DFT results

LaPd2As2 (I4/mmm) | r²SCAN+rVV10 | V/N 19.3 Å^3/atom
1T-NiTe2 (No. 164) | PBE | V/N 23.3 Å^3/atom; vs measured: volume 22.94 Å³/atom (diffraction)
orthorhombic FeSe2 | vdW-DF3-opt2 | V/N 16.4 Å^3/atom; vs measured: volume 16.61 Å³/atom (diffraction)
Ba3V4O13 (C2/c) | PBE+U (remark: it relaxed far from the starting structure) | V/N 17.6 Å^3/atom; vs measured: volume 16.68 Å³/atom (diffraction)
scheelite-type CaMoO4 (No. 88) | vdW-DF-cx | V/N 12.8 Å^3/atom; vs measured: volume 12.99 Å³/atom (298 K, diffraction)
EuAuSb (No. 194) | B3LYP | V/N 29.4 Å^3/atom; vs measured: volume 26.70 Å³/atom (diffraction)
CdCl2 (No. 166) | r²SCAN+D3 | V/N 24.8 Å^3/atom; vs measured: volume 24.94 Å³/atom (diffraction)
rock-salt VO (Fm-3m) | HSE06+D3 | V/N 9.4 Å^3/atom; vs measured: volume 8.57 Å³/atom (diffraction)
Gd4GaSbS9 (No. 41) | vdW-DF2 | V/N 24.7 Å^3/atom; vs measured: volume 22.16 Å³/atom (293 K, diffraction)
fcc Sr | HSEsol | V/N 54.9 Å^3/atom; vs measured: volume 56.32 Å³/atom (diffraction)
skutterudite LaRu4P12 | r²SCAN+rVV10 | V/N 15.4 Å^3/atom
Na3MoO4Cl (No. 129) | HSE06 | V/N 16.8 Å^3/atom; vs measured: volume 16.66 Å³/atom (296 K, diffraction)
TmNi2B2C (No. 139) | HSEsol | V/N 10.2 Å^3/atom
full-Heusler Rh2MnGe | BLYP | V/N 14.7 Å^3/atom
defect stannite HgIn2Te4 | HSE06 | V/N 36.0 Å^3/atom; vs measured: HgIn2Te4 (I-4): volume 33.81 Å³/atom (diffraction)
O'3-NaNiO2 (No. 12) | rVV10 | V/N 10.2 Å^3/atom; vs measured: volume 9.98 Å³/atom (diffraction)
half-Heusler DyNiSb | BEEF-vdW | V/N 21.7 Å^3/atom; vs measured: volume 20.92 Å³/atom (diffraction)
beta-Na2S2 | B3LYP | V/N 23.1 Å^3/atom; vs measured: Na2S2 (R-3m): volume 26.23 Å³/atom (diffraction)
cubic ScN | PBEsol | V/N 11.1 Å^3/atom; vs measured: volume 10.94 Å³/atom (diffraction)
Na2Be4(B2O5)(BO3)2 (No. 1) | PBE+D3 | V/N 9.6 Å^3/atom
Au2HfAl (No. 225) | r²SCANh | V/N 17.7 Å^3/atom
rocksalt ThC (No. 225) | optB86b-vdW | V/N 18.9 Å^3/atom
CuSO4 (Pnma) | r2SCAN | V/N 11.4 Å^3/atom; vs measured: volume 11.30 Å³/atom (diffraction)
B2 FeAl | rev-vdW-DF2 | V/N 11.7 Å^3/atom; vs measured: volume 12.32 Å³/atom (diffraction)